Simulation summary

- MgCoO$_2$ (magnesium cobalt oxide) in Pmn2$_1$, No. 31, (100) facet, 9.8 Å film: PET-OMat-S (machine-learned potential) (remark: not the ground state) surface energy σ 1.1 J m⁻²
- InAlGaAs3 in C2221, (110) surface, 11.0 Å film: HSE06@PBE calculated smallest valence-to-conduction band gap at the same k-point 0.752 eV
- r-BN, two-dimensional structure, 3 layers: rev-vdW-DF2 (remark: doubtful) conduction band minimum below the vacuum level 1.5 eV; vs expt.: BN (cubic, F-43m): electron affinity -0.3 eV
- Sn$_4$S$_5$TeSe$_2$ in Cm, No. 8: PBEsol DOS near E$_F$ (about ±0.4 eV) 0.178 states/eV per atom
- TaMnGe$_4$ (tantalum manganese germanide) in C2/m, No. 12, (100) facet, 12.4 Å film: PBEsol E$_{vac}$ − E$_F$ 4.6 eV
- 1T-FeCl$_2$ in P$\bar{3}$m1, No. 164: rev-vdW-DF2 V/N 20 Å³ per atom; vs expt.: FeCl2 (R-3m): volume 21.91 Å³/atom (diffraction)
- skutterudite CoSb$_3$, neutral cobalt vacancy (V$_{\mathrm{Co}}$), 32-atom cell, Co-rich: r2SCAN (remark: doubtful) ΔE$_f$ 2.2 eV
- Bi$_2$InSbTe$_6$, neutral bismuth vacancy (V$_{\mathrm{Bi}}$) (site 1 of 2) in a sheet, 20-atom cell: PBEsol+D3(BJ) (remark: doubtful) E$_{vac}$ − E$_F$ 5.3 eV
- Ga$_2$NP(11$\bar{2}$0) in P3m1, No. 156, 5.3 Å film: PBE surface energy σ 0.5 J m⁻²
- NbMoN2 in P3m1: PBE DOS near E$_F$ (about ±0.4 eV) 0.335 states/eV per atom
- In$_6$AlGaTe$_7$S in Cm, No. 8: MACE-MPA-0 (machine-learned potential) G$_H$ 11.08 GPa, VRH-averaged elastic modulus E 27.73 GPa, highest Γ-point phonon frequency of the simulation cell 301.8 1/cm, mixing enthalpy with respect to Amm2 In$_6$Ga$_2$Te$_7$S and Amm2 In$_6$Al$_2$Te$_7$S -8.241 meV atom⁻¹, Poisson's ratio (Hill) 0.251, longitudinal sound speed in the polycrystalline material 2.489 km/s
- SbGaSe$_2$Te in R3m, No. 160, two-dimensional structure, 1 layer: PBE+D3(BJ) E$_{form}$ -0.2 eV/atom
- CuGaSeTe in Cc: MACE-MPA-0 (machine-learned potential) V/N 25 Å³ per atom
- Hf$_2$N$_2$ClBr in R3m, No. 160: MACE-MPA-0+D3(BJ) (machine-learned potential) V/N 17 Å³ per atom
- Li$_3$GaAl$_2$O$_6$ (lithium gallium aluminum oxide) in C2/m, No. 12: PBEsol K$_0$ 143 GPa
- SnSb (tin antimonide) in I$\bar{4}$m2, No. 119, (100) facet, 8.9 Å film: PBEsol E$_{vac}$ − E$_F$ 4.4 eV
- MnP-type NiSi in Pnma, (100) surface, 7.6 Å film: PBE E$_{vac}$ − E$_F$ 4.7 eV; vs expt.: NiSi (Pnma): work function 4.82 eV
- alpha-MoB(110), 5.5 Å film: PBEsol (remark: doubtful: it includes the strain energy of another functional's geometry) surface energy σ 3.3 J m⁻²
- intermetallic LiRhAl$_2$(110) in Fm$\bar{3}$m, No. 225, 8.5 Å film: PBE (remark: doubtful: it includes the strain energy of another functional's geometry) surface energy σ 1.2 J m⁻²
- Si$_2$N$_2$O, slab cut parallel to the (010) plane, about 8 Å thick, with As for the outermost N: PBEsol conduction band minimum below the vacuum level 4.1 eV
- W$_2$Mo$_2$SSe$_7$ in Cm, No. 8, neutral molybdenum vacancy (V$_{\mathrm{Mo}}$) (site 1 of 2), 24-atom cell, from the pure elements: MACE-MPA-0+D3(BJ) (machine-learned potential) ΔE$_f$ 3.9 eV
- ordered SnSe$_{1.25}$S$_{0.75}$ in Cm, No. 8, neutral selenium vacancy (V$_{\mathrm{Se}}$) (site 1 of 3), 24-atom cell: r2SCAN average outward displacement of the defect's nearest neighbors 0.051 Å, largest host-atom relaxation distance 0.559 Å
- LaY$_4$N$_5$ (lanthanum yttrium nitride) in R$\bar{3}$m, No. 166, (11$\bar{2}$0) facet, 3.5 Å film: r2SCAN+rVV10 IP 2.7 eV
- intermetallic Ni$_2$Ga$_3$ in P$\bar{3}$m1, No. 164: PBE V/N 14 Å³ per atom; vs expt.: volume 13.89 Å³/atom (diffraction)